First-principles data

Ba2SiO4 (Pnma)
functional: DFT (r2SCAN)
average volume per atom: 19 A^3/atom
measured: volume = 15.84 Å³/atom (diffraction)

Ba2MgGe2O7 (P-421m)
functional: hybrid DFT (HSE06)
average volume per atom: 16 A^3/atom

PbSc2S4 (Pnma), neutral S-site vacancy (V_{S}), under sulfur-rich conditions
functional: DFT (r2SCAN)
E_f: 3.5 eV

AuIn16Nb15O48 (P1)
functional: hybrid DFT (HSE06)
calculated VBM–CBM gap: 0.0 eV

perovskite CaZrS3
functional: G0W0 from r²SCAN, before the exciton
calculated G0W0 band gap without excitonic effects: 2.30 eV

monoclinic HfO2 (P2_1/c), start: r²SCAN
functional: G0W0 from r²SCAN
lowest direct E_g^QP (G0W0 from r2SCAN): 6.31 eV
energy difference between the lowest direct and fundamental quasiparticle gaps (G₀W₀, r²SCAN starting point): 0.07 eV
measured: smallest direct gap = 5.61 eV (monoclinic, powder, 300 K, diffuse reflectance)

Y4Pd3Si (Pmm2)
functional: r²SCAN+rVV10
bulk modulus B_0: 91 GPa

MgInCrO4 (Imma)
functional: r²SCANh
formation enthalpy: -2.4 eV atom⁻¹

Sm3Pd2Ge3(001) surface (Cmcm), sites: 1
functional: RPA, on RPBE's structures
ΔE_H* (RPA): -0.47 eV

Cd3MnTe4 (Pmm2)
functional: r²SCAN+rVV10
particle flatness (Wulff model): 1.07

Ba5In2Al3Sn (P-6m2), (0001) surface
functional: DFT (r2SCAN)
r²SCAN adsorption energy E_ads of molecularly adsorbed CH4: -0.12 eV

Ga2Ti7O6(40-1) surface (C2/m)
functional: DFT (r2SCAN)
remark: on (40−1), next to Ti
kinetic barrier to dissociative adsorption of CH4 gas with the r2SCAN meta-GGA: 0.826 eV
DFT-r2SCAN reaction barrier for CH4 dissociation from the adsorbed molecular precursor: 0.97 eV
E_TS(CH4 dissociation, r²SCAN): 0.83 eV

2H-MoTe2(0001) surface
functional: r²SCAN+D4
surface formation energy: 0.2 J/m²

Nb6Ni6Zn (R-3m), (10-11) surface
functional: DFT (r2SCAN)
surface formation energy: 2.5 J/m²

BaMg2O3 (Immm)
functional: HSE06 with spin-orbit coupling where it matters, at 300 K
conduction-band DOS effective mass from HSE06: 0.58 mₑ

ordered W0.5Mo0.5(010) surface (Cmmm)
functional: DFT (PBEsol)
WF: 4.8 eV

YTa3N6 (P2_1/m)
functional: DFT (r2SCAN)
formation enthalpy: -1.4 eV atom⁻¹

ullmannite-type IrSbSe
functional: r²SCAN+rVV10
formation enthalpy: -0.6 eV atom⁻¹

Heusler Ni2MnIn
functional: DFT (r2SCAN)
average volume per atom: 14 A^3/atom
measured: volume = 13.96 Å³/atom (diffraction)

LiPbI3 (R-3)
functional: r²SCAN+rVV10
crystallographic density D_x: 5.35 g/cm3
signed distance to the hull of all other phases (positive above): 30 meV per atom
cohesive energy: 2.75 eV atom⁻¹

Na2BeB2O5 (C2/c)
functional: r²SCAN+rVV10, averaged at 300 K
average hole effective mass: 8.00 mₑ

PoO2 (Pbca), (102) surface
functional: DFT (r2SCAN)
surface formation energy: 0.6 J/m²

BaCaCu(010) surface (Cmcm)
functional: r²SCAN+rVV10
WF: 2.4 eV

TmNiIn4(112) surface (Cmcm)
functional: RPBE
RPBE adsorption energy of H: -0.42 eV

Sc6GeS4 (C2/m)
functional: DFT (r2SCAN)
formation enthalpy: -1.7 eV atom⁻¹

RbWOBr4 (C2/m)
functional: r²SCAN+rVV10
formation enthalpy: -1.4 eV atom⁻¹

BaBiBS4 (C2/m)
functional: DFT (r2SCAN)
average volume per atom: 26 A^3/atom
measured: volume = 24.76 Å³/atom (293 K, diffraction)

Sn15RuTe16 (R3m)
functional: r²SCAN+rVV10
crystallographic density D_x: 6.59 g/cm3
signed distance to the hull of all other phases (positive above): 68 meV per atom
cohesive energy: 3.31 eV atom⁻¹
DOS at the Fermi level: 0.02 per eV per atom

YMoC2(100) surface (Pnma)
functional: DFT (PBEsol)
WF: 4.1 eV

Cu2ZnIn2S5 (C222_1)
functional: DFT (r2SCAN)
r2SCAN electronic dielectric constant: 7.82

Ba3BiAs4 (Immm)
functional: r²SCAN+rVV10
bulk modulus B_0: 43 GPa

LuBi3O6 (Ia-3)
functional: DFT (r2SCAN)
average volume per atom: 16 A^3/atom